First-principles data

As measured, FeGe (P213) has a volume of 12.89 Å³/atom (diffraction).
Task: estimate the GGA-PBE result for hexagonal FeGe (P6/mmm).
Answer: average volume per atom 14.4 A^3/atom

Task: estimate the MACE-MPA-0 (machine-learned potential) result for monoclinic GeSiN2O (Cm) (-0.5% biaxial strain in the (001) plane).
Answer: average volume per atom 13.0 A^3/atom

Task: estimate the r²SCAN result for hexagonal AlCo6P4 (P-6m2).
Answer: formation energy from the elements -0.47 eV per atom

Q: What does rev-vdW-DF2 give for orthorhombic Pb3TeO6 (Cmcm) (remark: doubtful)?
A: The directionally averaged hole effective mass (harmonic mean) is 1.426 m_0.

Task: estimate the SevenNet-0 (machine-learned potential) result for LaYCo4P4 (C2/m).
Answer: average volume per atom 14.7 A^3/atom

Task: estimate the r²SCAN result for orthorhombic TiSi2O6 (C222).
Answer: calculated band gap Eg 4.57 eV

Task: estimate the GGA-PBEsol result for In2Al3P2As3 (R3m) (-0.5% biaxial strain in the (11-20) plane).
Answer: directionally averaged hole effective mass (harmonic mean) 0.224 m_0, strain energy Es 0.531 meV per atom and mean in-plane stress σ∥ (positive = tensile) -0.696 GPa

Q: What does EAM (force field) give for rhombohedral PdNi3 (R-3m)?
A: The c44 is 51.30 GPa, the polycrystalline Poisson's ratio ν (Hill average) is 0.327, the longitudinal sound velocity vl (polycrystalline) is 4.891 km/s, the vt (polycrystal) is 2.479 km/s and the elastic Debye temperature θD is 360.3 K.

Task: estimate the PBE+U result for CaFe2B2O7 (R-3c).
Answer: formation energy from the elements -2.52 eV per atom

Experimentally, Sn (Fd-3m) has a Debye temperature of 210 K (gray). Experimentally, Sn (I41/amd) has a Poisson's ratio of 0.36, a Knoop hardness of 7.2 kgf/mm² (polycrystal, 25 g load), a longitudinal speed of sound of 3.32 km/s (293 K, isotropic solid) and a transverse speed of sound of 1.67 km/s (293 K, isotropic solid).
Task: estimate the rev-vdW-DF2 result for alpha-Sn (Fd-3m).
Answer: polycrystalline Poisson's ratio ν (Hill average) 0.256, Vickers hardness (empirical model) 2.932 GPa, longitudinal sound velocity vl (polycrystalline) 3.353 km/s, vt (polycrystal) 1.920 km/s and elastic Debye temperature θD 189.9 K

Q: What does GGA-PBE give for hexagonal Nb3Ti2Ge3 (P63/mcm)?
A: The near-Fermi-level density of states (DOS, window half-width ≈ 0.4 eV) is 0.879 states/eV per atom.

Q: What does PET-MAD-S 1.6 (machine-learned potential) give for SiGe2C (P-4m2) (+1% uniaxial strain along [100]) (remark: without LO-TO splitting)?
A: The ω_max(Γ) is 582 cm⁻¹.

Q: What does GGA-PBEsol give for monoclinic Mg4SnZnO6 (P2/m) (at 2 GPa)?
A: The unit-cell edge length a is 5.321 angstrom, the unit-cell parameter b is 3.043 angstrom, the cell parameter along the c axis is 7.733 angstrom, the mass density is 5.003 g/cm3, the average distance from each atom to its closest neighbor is 2.115 angstrom and the shortest O–neighbor distance in the first coordination shell is 2.035 angstrom.

Q: What does PBE+D4 give for trigonal ordered Sr0.5Ca0.5CuSb (P-3m1) (+1% uniaxial strain along [0001]) (remark: doubtful)?
A: The near-Fermi-level density of states (DOS, window half-width ≈ 0.2 eV) is 0.082 states/eV per atom.

Task: estimate the r²SCAN result for tetragonal RbCu4S3 (P4/mmm).
Answer: average volume per atom 18.0 A^3/atom

Task: estimate the SevenNet-0+D3(BJ) (machine-learned potential) result for orthorhombic CdZn5Se6 (Amm2).
Answer: formation energy from the elements -0.36 eV per atom

Q: What does GGA-PBEsol give for rhombohedral NiBi2PbO6 (R3) (remark: doubtful)?
A: The directionally averaged hole effective mass (harmonic mean) is 1.633 m_0.

Task: estimate the r²SCAN result for K2MoO4 (Fd-3m).
Answer: directionally averaged hole effective mass (harmonic mean) 3.015 m_0

Q: What does GGA-PBE give for orthorhombic GaAlSbBi (Pmm2)?
A: The compression modulus is 42 GPa.

Task: estimate the PBE0@PBE result for an ultrathin sheet of Bi2Te2S (+2% biaxial strain in its plane).
Answer: EA 4.46 eV

Task: estimate the r²SCAN result for monoclinic Ta6CN2 (C2/m) (+1.2% biaxial strain in the (001) plane).
Answer: unit-cell edge length a 11.29 angstrom, unit-cell parameter b 3.137 angstrom, cell parameter along the c axis 7.165 angstrom, mass density 15.17 g/cm3, average distance from each atom to its closest neighbor 2.182 angstrom and shortest Ta–neighbor distance in the first coordination shell 2.180 angstrom

Q: What does GGA-PBE give for tetragonal GeTiO4 (P-421m) (on the lattice of HfTiO4)?
A: The calculated band gap Eg is 1.23 eV.

Task: estimate the PET-OMAD-S (machine-learned potential) result for trigonal Pb2GeS2Se (P3m1) (remark: without LO-TO splitting).
Answer: ω_max(Γ) 237 cm⁻¹

Q: What does GGA-PBEsol give for hexagonal ordered ScGa0.5Al0.5O3 (P-6m2) (-2% biaxial strain in the (0001) plane)?
A: The electron band mass is 0.60 m_0.

Task: estimate the PET-MAD-S 1.6 (machine-learned potential) result for defect chalcopyrite ZnIn2Te4 (-1.6% biaxial strain in the (001) plane).
Answer: strain energy Es 2.447 meV per atom and mean in-plane stress σ∥ (positive = tensile) -0.736 GPa

Task: estimate the r²SCAN result for trigonal Si2CGe (P3m1) (at 16 GPa).
Answer: calculated band gap Eg 0.00 eV

Q: What does PET-OMAD-S (machine-learned potential) give for Al5P4As (Cm)?
A: The formation energy from the elements is -0.54 eV per atom.

Q: What does PET-OMat-S (machine-learned potential) give for orthorhombic Ni3Cu3Sb2 (Pmm2)?
A: The average volume per atom is 13.7 A^3/atom.

Q: What does GGA-PBE give for Ca6AuAl (C2/m)?
A: The unit-cell edge length a is 12.67 angstrom, the unit-cell parameter b is 5.653 angstrom, the cell parameter along the c axis is 7.868 angstrom, the mass density is 2.876 g/cm3, the average distance from each atom to its closest neighbor is 3.141 angstrom and the lattice angle β of the conventional cell is 107.9 deg.

Q: What does GGA-PBEsol give for hexagonal Na6GeS (P-6m2)?
A: The average volume per atom is 25.2 A^3/atom.

Q: What does GGA-PBE give for orthorhombic Ba3Ti2SnO9 (Cmmm) (-3% biaxial strain in the (001) plane, other dimensions held) (remark: doubtful)?
A: The directionally averaged hole effective mass (harmonic mean) is 1.122 m_0 and the strain energy Es is 32.21 meV per atom.

Q: What does PW91+U give for NaFeSn2O6 (C2/c) (spins ferromagnetic)?
A: The maximum atom-resolved spin moment is 4.090 μB.